Simulation summary

With DFT (r2SCAN), we obtain for Ti2Ta3V3 in Immm (on the lattice of Ti2Ta3Nb3) a density of states within about 0.2 eV of the Fermi level of 1.564 states/eV per atom. With LAK, we obtain for Y2ZrIr3 in P4/mmm a density of states within about 0.2 eV of the Fermi level of 0.410 states/eV per atom. With vdW-DF-cx+SOC, we obtain for CoNi2Sn3 in P-3m1 a density of states within about 0.2 eV of the Fermi level of 0.502 states/eV per atom. Calculations on Fe3CoAl4 in P4/mmm (at 8 GPa) with WC yield a density of states within about 0.2 eV of the Fermi level of 0.849 states/eV per atom, a spin polarisation near the Fermi level of -63.12 % and a largest spin moment on one atom of 0.701 μB. With DFT (r2SCAN), we obtain for CoNi3 in P-6m2 (+1.5% biaxial strain in the (0001) plane, other dimensions held) a density of states within about 0.2 eV of the Fermi level of 1.201 states/eV per atom, a mean Fermi velocity of 2.955 10⁵ m/s, a spin polarisation near the Fermi level of -76.23 %, a largest spin moment on one atom of 2.014 μB and a mean in-plane stress, positive in tension of 7.578 GPa. Experiment gives unstrained CoNi3 (alloy, Fm-3m) an ordered moment of 1.9 μB (for Co, neutron diffuse scattering). Calculations on TiTa in Pmmn with DFT (r2SCAN) yield a density of states within about 0.2 eV of the Fermi level of 1.248 states/eV per atom, a shear modulus (Hill average) of 45.12 GPa, a Young's modulus (Hill average) of 123.2 GPa, a Poisson's ratio (Hill average) of 0.365, a longitudinal speed of sound in a polycrystal of 4.436 km/s and a transverse speed of sound in a polycrystal of 2.045 km/s. Calculations on NbPt2S4Se2 in C2/m (at 4.5 GPa) with rev-vdW-DF2 yield a density of states within about 0.2 eV of the Fermi level of 0.507 states/eV per atom. With vdW-DF-C09, we obtain for SbAlPAs in R3m a density of states within about 0.2 eV of the Fermi level of 0.404 states/eV per atom and a mean Fermi velocity of 8.771 10⁵ m/s. With DFT (r2SCAN), we obtain for Sr2Pd4As3 in I-4m2 (+1% biaxial strain in the (001) plane, other dimensions held) a density of states within about 0.2 eV of the Fermi level of 0.385 states/eV per atom, an energy relative to the unstrained cell of 2.359 meV/atom and a mean in-plane stress, positive in tension of 1.917 GPa. Calculations on Nb2Se in P4/nmm (-2% biaxial strain in the (001) plane) with HSE06+D3(BJ) yield a density of states within about 0.2 eV of the Fermi level of 0.428 states/eV per atom, an energy relative to the unstrained cell of 18.10 meV/atom and a mean in-plane stress, positive in tension of -8.798 GPa. With DFT-PBEsol, we obtain for Hf3PdCu2Zn3 in P-62m (remark: doubtful) a density of states within about 0.2 eV of the Fermi level of 0.691 states/eV per atom. Calculations on Zr3AlN in Cmcm (-0.8% biaxial strain in the (010) plane) with DFT-PBEsol yield a density of states within about 0.2 eV of the Fermi level of 0.640 states/eV per atom, an energy relative to the unstrained cell of 1.879 meV/atom and a mean in-plane stress, positive in tension of -2.106 GPa. With hybrid DFT (HSE06), we obtain for MgPt2Al in P4/mmm (+1% uniaxial strain along [001], other dimensions held) a density of states within about 0.2 eV of the Fermi level of 0.210 states/eV per atom and a mean Fermi velocity of 9.769 10⁵ m/s. With WC, we obtain for La3LuTe2SeS in Pm a density of states within about 0.2 eV of the Fermi level of 0.398 states/eV per atom. With hybrid DFT (HSE06), we obtain for Zr2IrRu3 in R-3m (+1.5% biaxial strain in the (0001) plane) (remark: doubtful: the average over energy may be far from the value at the Fermi level itself, and can even change the other way) a density of states within about 0.2 eV of the Fermi level of 0.648 states/eV per atom. Calculations on Sr2In6Pb in P-3m1 with OFR2 yield a density of states within about 0.2 eV of the Fermi level of 0.464 states/eV per atom. Calculations on K2TiN2 in P-3m1 (-2.4% biaxial strain in the (0001) plane) with optB86b-vdW yield a density of states within about 0.2 eV of the Fermi level of 0.426 states/eV per atom. With DFT (r2SCAN), we obtain for BaFeN3 in Pmc2_1 a density of states within about 0.2 eV of the Fermi level of 0.228 states/eV per atom. With hybrid DFT (HSE06), we obtain for Y2Ag in P-62m a density of states within about 0.2 eV of the Fermi level of 0.485 states/eV per atom. With DFT (r2SCAN), we obtain for ZrAu5Ag2 in I4/mmm (on the lattice of ZrPd5Ag2) a density of states within about 0.2 eV of the Fermi level of 0.322 states/eV per atom. Calculations on HfPdSb in P-62m (+1% biaxial strain in the (0001) plane, other dimensions held) with rMS-RPBEl yield a density of states within about 0.2 eV of the Fermi level of 0.732 states/eV per atom, an energy relative to the unstrained cell of 3.284 meV/atom and a mean in-plane stress, positive in tension of 2.797 GPa. Calculations on Mg2RhCuO6 in R3 (+3% uniaxial strain along [11-20], other dimensions held) with DFT-PBEsol (remark: doubtful: the average over energy may be far from the value at the Fermi level itself, and can even change the other way) yield a density of states within about 0.2 eV of the Fermi level of 0.689 states/eV per atom. With DFT (LDA), we obtain for cubic Pt3Al (+0.8% biaxial strain in the (110) plane) a density of states within about 0.2 eV of the Fermi level of 0.682 states/eV per atom, a mean Fermi velocity of 3.808 10⁵ m/s, an energy relative to the unstrained cell of 2.693 meV/atom and a mean in-plane stress, positive in tension of 3.694 GPa. Calculations on WTi2Al3 in Amm2 (+2.4% uniaxial strain along [001], other dimensions held) with rSCAN yield a density of states within about 0.2 eV of the Fermi level of 0.657 states/eV per atom. With hybrid DFT (HSE06), we obtain for Rh6PtCu in C2/m (on the lattice of Rh6NiCu) a density of states within about 0.2 eV of the Fermi level of 0.787 states/eV per atom. With vdW-DF-C09, we obtain for BaIrRhO6 in P312 (at 4 GPa) (remark: doubtful: the average over energy may be far from the value at the Fermi level itself, and can even change the other way) a density of states within about 0.2 eV of the Fermi level of 0.624 states/eV per atom. Calculations on AgCu2LaBi2 in P-3m1 with DFT (r2SCAN) yield a density of states within about 0.2 eV of the Fermi level of 0.077 states/eV per atom. With DFT-PBEsol, we obtain for Ru3RhCo3 in R3m a density of states within about 0.2 eV of the Fermi level of 1.223 states/eV per atom, a spin polarisation near the Fermi level of -17.99 % and a largest spin moment on one atom of 1.523 μB. Calculations on BaCo2Si in P6_3/mmc (-3.6% biaxial strain in the (0001) plane) with rMS-RPBEl yield a density of states within about 0.2 eV of the Fermi level of 0.892 states/eV per atom, a spin polarisation near the Fermi level of -36.62 % and a largest spin moment on one atom of 1.192 μB. With hybrid DFT (HSE06), we obtain for Y2ZnIn in P4/mmm a density of states within about 0.2 eV of the Fermi level of 0.492 states/eV per atom and a mean Fermi velocity of 4.780 10⁵ m/s. Calculations on CsCd4Bi3 in P4/mmm (+1.2% uniaxial strain along [110]) with hybrid DFT (HSE06) yield a density of states within about 0.2 eV of the Fermi level of 0.080 states/eV per atom. With r2SCAN-L, we obtain for TlAu2Sb in P4/mmm a density of states within about 0.2 eV of the Fermi level of 0.441 states/eV per atom and a mean Fermi velocity of 9.380 10⁵ m/s.